Simulation summary

compound & space group & system & functional & theoretical E_gap [eV] & experiment \\
\hline
Sc3Ga3WO12 & R3 & - & MN12-SX & 5.19 & - \\
orthorhombic Os2Au5Si & Pbam & - & r²SCAN & 0.00 & - \\
trigonal Na2PtC6N6 & P-31m & - & r²SCAN-L & 5.46 & - \\
monoclinic AgTe2O5 & C2/c & on the lattice of AgSe2O5 & rev-vdW-DF2 & 0.00 & - \\
Ba2CoAgN & P4/mmm & - & HSE & 0.00 & - \\
Mg2RuAl & P63/mmc & - & r²SCAN & 0.00 & - \\
cubic Sr6In2O & Fm-3m & +1% uniaxial strain along [111] & HSE & 0.00 & - \\
trigonal Ga4Al4Se7S & P3m1 & +3% biaxial strain in the (0001) plane & HISS & 1.61 & - \\
orthorhombic Y2TiN3 & Cmmm & - & HSE & 0.00 & - \\
cubic Zn3SnO & Pm-3m & - & HSE & 0.00 & - \\
orthorhombic Ru5Ir & Cmmm & on the lattice of Fe5Ir & r²SCAN & 0.00 & - \\
rhombohedral PtS2 & R-3m & - & DD-r²SCANH & 1.99 & PtS2 (P-3m1): band gap = 0.7 eV (powder, quoted from Hulliger) \\
fcc Sb & Fm-3m & - & GW (G0W0@PBEsol) & 0.00 & Sb (amorphous): band gap = 0.1 eV \\
monoclinic LuLiSSe & C2/m & - & r²SCAN & 2.34 & - \\
hexagonal ZnO & P6_3mc & - & r²SCAN+D3(BJ)-ATM & 1.15 & ZnO (phase not stated): band gap = 3.2 eV (probably optical gap) \\
rhombohedral Sr2CoGe & R3m & - & HSE & 0.00 & - \\
orthorhombic Co2Pt & Cmcm & -3.6% uniaxial strain along [100], other dimensions held & HSE & 0.00 & - \\
trigonal InGa5P2Sb4 & P3m1 & +1.5% biaxial strain in the (0001) plane & HSE & 0.00 & - \\
tetragonal LuFeC2 & P4/nmm & - & HSE03 & 0.00 & - \\
cubic La3CoO & Pm-3m & - & HSE & 0.00 & - \\
monoclinic MnTe3 & P2_1/m & - & r²SCAN+SOC & 0.00 & - \\
orthorhombic TaFeIrNi & Pmmm & - & r²SCAN & 0.00 & - \\
hexagonal TiSiC2 & P6_3mc & +0.75% uniaxial strain along [11-20] & HSE03 & 1.75 & - \\
tetragonal CdTiN2 & I-42d & on the lattice of ZnTiN2 & DD-RSH-CAM & 2.87 & - \\
α-PbO & P4/nmm & +1% uniaxial strain along [110] & HSE & 1.95 & unstrained PbO (litharge (α, tetragonal), P4/nmm): band gap = 1.9 eV \\
rhombohedral MoH3F3 & R3m & at 4 GPa & evGW0@r²SCAN & 5.37 & - \\
In4Ga2Te3Se3 & P3m1 & -2.4% biaxial strain in the (0001) plane & HSE06+D3 & 1.37 & - \\
triclinic ZrTi2Pt2NiGe3 & P1 & P1 order with 50% unlike pairs & HSE & 1.11 & - \\
rhombohedral Al6Si5 & R-3c & +1% uniaxial strain along [0001] & r²SCAN & 0.70 & - \\
orthorhombic MgSnZn2O4 & Pmm2 & - & HSE & 2.06 & - \\
orthorhombic Cu2HgSnSe4 & Amm2 & - & M06-SX & 0.00 & Cu2HgSnSe4 (tetragonal, I-42m): band gap = 0.17 eV \\
tetragonal Mg4In3Sn & P4/mmm & - & r²SCAN & 0.00 & - \\